According to PET-OMat-S (machine-learned potential), MnCu4ZnAl2 [P4/mmm] has an isotropic shear modulus μ (Hill approximation) of 37.82 GPa, a Young's modulus E in the Hill approximation of 102.7 GPa, a stiffness matrix element C11 of 205.9 GPa, a stiffness matrix element C12 of 35.40 GPa, a stiffness matrix element C13 of 118.1 GPa and a stiffness matrix element C33 of 128.4 GPa.
At the PET-MAD-S 1.6 (machine-learned potential) level, As1 Mg2 P1 Sr1 [Cmmm] (1/1 superlattice) shows an average volume per atom of 23.5 Å3/atom.
According to vdW-DF-C09, F1 Pb1 Sb1 Zn1 [P4/nmm] has an average volume per atom of 21.1 Å3/atom.
According to PBEsol, Ag2ScInS4 (silver scandium indium sulfide) [I-4] (1/1 superlattice) has a reciprocal of the direction-averaged inverse hole effective mass of 1.997 m0.
At the r2SCAN level, Al2 Cr1 Ga2 Ti4 W1 [Pm] (4/4 superlattice) shows an average volume per atom of 16.1 Å3/atom.
At the r2SCAN level, the Ba-Sr-Ag-Al compound BaSrAg4Al2 [Amm2] (1/1 superlattice) shows a heat of formation of -0.21 eV per atom.
At the r²SCAN+SOC level, MnP-type palladium monogermanide [Pnma] shows an average volume per atom of 16.1 Å3/atom. In the lab, it shows a volume of 15.75 Å³/atom (diffraction).
At the MACE-MPA-0 (machine-learned potential) level, Cd1 Hg1 S1 Se1 [R3m] shows a B0 of 43 GPa.
According to r2SCAN, Ti4InPb [Amm2] (1 + 1 superlattice) has an average bond length from In to its 10 closest atoms of 2.950 Å.
At the r2SCAN level, the La-Y-Ir-Zn compound LaYIr2Zn [Pmmn] (2/2 superlattice) shows an average volume per atom of 21.0 Å3/atom.
At the PET-MAD-S 1.6 (machine-learned potential) level, LaLuV2O8 (lanthanum lutetium vanadium oxide) [P2/c] (2/2 superlattice) shows an isotropic shear modulus μ (Hill approximation) of 42.14 GPa, a Young's modulus E in the Hill approximation of 112.6 GPa, a polycrystalline Poisson's ratio ν (Hill average) of 0.336, a polycrystalline longitudinal sound velocity of 5.624 km s⁻¹, a S-wave velocity of the polycrystalline material of 2.794 km s⁻¹ and a Debye temperature derived from elastic moduli of 387.9 K.
At the r2SCAN level, LiNbO3-type zinc tin trioxide [R3c] shows an electron effective mass of 0.22 m0.
At the r2SCAN level, Al2 S2 Te1 [I4_1md] shows an electron effective mass of 0.50 m0.
At the revTPSS level, the Zr-Cd-In compound Zr6CdIn [Pm-3] (1/1 superlattice) (remark: doubtful: it includes the strain energy of another functional's geometry) shows a heat of formation of -0.20 eV per atom.
At the LDA level, ordered In0.5Ga0.5As [P3m1] (1/1 superlattice) shows a B0 of 66 GPa.
According to PBEsol, LiTaO2 (lithium tantalum oxide) [P6_3/mmc] has a B0 of 173 GPa.
According to SevenNet-0 (machine-learned potential), the Mo-Ir-Pt-Ag compound Mo4Ir2PtAg [Pmm2] has an average volume per atom of 15.5 Å3/atom.
According to PBEsol, Lu2NAs [R-3m] has an average volume per atom of 17.1 Å3/atom.
According to PBEsol, the Sr-Ni-Co compound Sr4NiCo3 [Pmm2] has a density of electronic states g(E) within roughly 0.4 eV on either side of the Fermi level of 1.083 states/eV per atom, a spin polarisation near the Fermi level of -43.01 % and a maximum local spin moment of 0.923 μ_B.
At the SevenNet-0 (machine-learned potential) level, the W-Rh compound WRh2 [Cmcm] shows an isotropic shear modulus μ (Hill approximation) of 59.54 GPa, a Young's modulus E in the Hill approximation of 167.6 GPa, a polycrystalline Poisson's ratio ν (Hill average) of 0.407, a polycrystalline longitudinal sound velocity of 5.087 km s⁻¹, a S-wave velocity of the polycrystalline material of 2.014 km s⁻¹ and a Debye temperature derived from elastic moduli of 277.4 K.
According to r2SCAN, MgZnC (magnesium zinc carbide) [P4/mmm] (2/2 superlattice) has a reciprocal of the direction-averaged inverse hole effective mass of 0.271 m0 and a median optical excitation energy of 4.726 eV.
According to r2SCAN, As2 Nb2 Si1 Sn1 [P-4m2] (1/1 superlattice) has a heat of formation of -0.37 eV per atom.
At the SevenNet-l3i5 (machine-learned potential) level, Ca1 Co1 Ge1 Ru1 Si1 [P4mm] (1/1 superlattice) shows an isotropic shear modulus μ (Hill approximation) of 38.58 GPa, a Young's modulus E in the Hill approximation of 102.0 GPa, a polycrystalline Poisson's ratio ν (Hill average) of 0.322, a polycrystalline longitudinal sound velocity of 4.990 km s⁻¹, a S-wave velocity of the polycrystalline material of 2.557 km s⁻¹ and a Debye temperature derived from elastic moduli of 332.1 K.
According to TM, the Cu-Ti-In compound Cu6TiIn [Pmm2] (1/1 superlattice) has a density of electronic states g(E) within roughly 0.4 eV on either side of the Fermi level of 0.506 states/eV per atom.